- intermetallic MoRuCo (space group P63/mmc, hexagonal): WC (remark: doubtful: the average over energy may be far from the value at the Fermi level itself, and can even change the other way) N(E) within ~0.4 eV of EF 0.779 states/eV per atom
- intermetallic Mg2RuCu (space group P4/mmm, tetragonal): HSE06 E_f -0.07 eV per atom
- RbKH2S2O6 (space group P1, triclinic), superlattice period 1 + 1: HSE06 volume per atom 15.0 Å3/atom
- MnP-type ZrTe: PET-OMAD-S (machine-learned potential) volume per atom 23.8 Å3/atom [observed: volume = 24.20 Å³/atom (293 K, diffraction)]
- intermetallic Fe3Co3Ni2 (space group P2/m, monoclinic), superlattice period 1 + 1: EAM (force field) bulk elastic modulus 151 GPa
- half-Heusler YbPtSb: WC calculated Eg 0.00 eV
- niobium vanadium molybdenum boride (NbVMo2B4) (space group Amm2, orthorhombic): PBEsol E_f -0.72 eV per atom
- Ni4In3Sn3 (space group P2/c), 2 + 2 superlattice: r²SCAN N(E) within ~0.4 eV of EF 0.385 states/eV per atom
- lanthanum zinc aluminum germanide (LaZnAl2Ge) (space group I4mm, tetragonal): PBEsol N(E) within ~0.4 eV of EF 0.445 states/eV per atom
- thallium potassium sulfide (TlKS) (space group Pnma, orthorhombic): r²SCAN cell length a 7.295 Å, lattice parameter b 4.827 Å, cell length c 10.39 Å, D_calc 5.001 g/cm3, mean nearest-neighbour (NN) spacing 2.950 Å, average distance from S to its 7 nearest neighbors 3.110 Å
- cesium gold copper selenide (Cs2AuCuSe2) (space group C2/m, monoclinic): r2SCAN+D4 E_f -0.84 eV per atom
- intermetallic RhAuCd2In2 (space group P4mm, tetragonal), superlattice period 3 + 3: r²SCAN D_calc 9.431 g/cm3, mean nearest-neighbour (NN) spacing 2.744 Å, cell length a 4.507 Å, cell length c 19.61 Å, average distance from In to its 10 nearest neighbors 3.042 Å, average distance from Cd to its 10 nearest neighbors 3.043 Å
- tantalum iron phosphide (Ta4FeP) (space group P4/mcc, tetragonal): MS0 N(E) within ~0.4 eV of EF 0.754 states/eV per atom
- ordered TiTa0.5Nb0.5 (space group P21/m, monoclinic), superlattice period 2 + 2: r²SCAN N(E) within ~0.4 eV of EF 1.356 states/eV per atom
- vanadium tin oxide (VSnO4) (space group Cmmm, orthorhombic), superlattice period 1 + 1: RPA@r2SCAN E_f -2.14 eV per atom
- FeCo2Ir2ZnGa2 (space group P4mm), 1 + 1 superlattice: vdW-DF2 (remark: doubtful: it includes the strain energy of another functional's geometry) E_f -0.03 eV per atom